Task: estimate the SCAN result for BeGeAs2 (No. 156).
Answer: calculated bandgap 0.0 eV

Q: What does DFT (PBEsol) give for MnTe (P63/mmc) (+6.75% shear strain between [11-20] and [0001])?
A: The ⟨vF⟩ is 3.460 10⁵ m/s, the highest spin moment of any atom is 3.730 μB, the total energy per atom referenced to zero strain is 9.927 meV/atom and the tangential stress is 2.248 GPa.
When unstrained MnTe (NiAs type, P63/mmc) is measured, the ordered moment is 5 μB (for Mn).

Task: estimate the PBE+D3(BJ) result for MoReS3Se (No. 156) (-3% (0001) biaxial strain).
Answer: a-axis length 3.041 Å, cell parameter along the c axis 12.62 Å, ρ 7.515 g/cm³, mean distance to the closest neighbouring atom 2.408 Å, shortest Mo nearest-neighbour distance 2.379 Å and distance from molybdenum to the furthest atom in its first coordination sphere 2.381 Å

Task: estimate the DFT (PBEsol) result for Ca2MgPdZn (No. 44).
Answer: calculated bandgap 0.0 eV

Q: What does SevenNet-l3i5 (machine-learned potential) give for ZnTe (F-43m)?
A: The cell volume per atom is 30 Å^3/atom.
As measured, it has a volume of 28.22 Å³/atom (diffraction).

Task: estimate the MACE-MPA-0 (machine-learned potential) result for CaCd2As2 (No. 164) (+3% biaxial strain in (0001), no Poisson relaxation).
Answer: softest optical mode frequency at q = 0 (negative if unstable) 55.58 1/cm

Q: What does DFT (PBE) give for Sn3SiGe2 (No. 44) (-2% (001) biaxial strain)?
A: The cell volume per atom is 29 Å^3/atom.

Task: estimate the rev-vdW-DF2 result for ordered Hg0.5Zn0.5Te (No. 160) (+2% (0001) biaxial strain).
Answer: total energy per atom referenced to zero strain 5.938 meV/atom and average in-plane stress (tensile positive) 1.376 GPa